First-principles data

Within DFT-PBEsol, Bi substituting for Sc in Sc4C3 (I-43d) (1 in 16) is found to have a substitution energy of 4.0 eV. Mo₃Co (No. 223) was studied in DFT-r2SCAN, where its density of states within about 0.4 eV of the Fermi level equals 0.893 states/eV per atom, its spin polarisation near the Fermi level equals -17.39 %, its shear modulus (Hill average) equals 112.0 GPa, its Young's modulus (Hill average) equals 292.9 GPa, its elastic constant C11 equals 470.9 GPa and its elastic constant C12 equals 145.0 GPa. Tellurium-site bismuth (site 3 of 8) in HfZr₂PtTe₈ (No. 156) (1 out of 32) was studied in MACE-MPA-0 (machine-learned potential) (remark: doubtful: it includes the strain energy of another functional's geometry), where its substitution energy equals 1.5 eV. Within vdW-DF2, a neutral aluminum antisite on the silver site in Ag₃Al₄ (No. 146) (in the aluminum-rich limit, using a cell of 28 atoms) (remark: doubtful: it includes the strain energy of another functional's geometry) is found to have a defect formation energy of 0.1 eV. Within DFT-r2SCAN, the ScNbCo₂(110) surface (No. 123) (slab thickness = 4.3 Å) is found to have a calculated band gap of 0.0 eV. Within MACE-MPA-0 (machine-learned potential), Ru3CuAl8 (Immm) is found to have a lowest optical phonon at the zone centre (negative if imaginary) of -40.55 cm⁻¹. A neutral nickel antisite on the rhodium site (site 1 of 3) in Nb₂Rh₃Ni₃ (No. 47) (32-atom host supercell) was studied in DFT-HSE06, where its density of states within about 0.4 eV of the Fermi level equals 0.330 states/eV per atom. Silicon-site gallium in FeAl₆Si₂ (No. 189) (1 out of 6) was studied in DFT (LDA) (remark: doubtful: it includes the strain energy of another functional's geometry), where its substitution energy equals 0.0 eV. Within DFT-r2SCAN, the (100) surface of CdZnS2 (P-4m2) (13.8 Å film) is found to have a surface energy of 0.5 J/m2. Hf₂Zr₂VSe₁₀ (No. 12) was studied in SOGGA, where its density of states within about 0.4 eV of the Fermi level equals 0.335 states/eV per atom, its spin polarisation near the Fermi level equals 59.24 % and its largest spin moment on one atom equals 1.274 μB. Sodium at a substitutional site in 2H-Si (1 out of 36) was studied in DFT-HSE06, where its calculated widest gap near the Fermi level equals 0.279 eV and its calculated gap between filled and empty levels equals 0.000 eV. When undoped Si (4-layer polytype, P63/mmc) is measured, the band gap is 1.2 eV (optical transmission). Manganese-site titanium in Ge₂MnSe₄ (No. 166) (1 out of 4) was studied in DFT-PBEsol, where its density of states within about 0.4 eV of the Fermi level equals 0.362 states/eV per atom, its spin polarisation near the Fermi level equals 36.61 %, its net spin moment of the cell equals 10.65 μB and its largest spin moment on one atom equals 3.923 μB.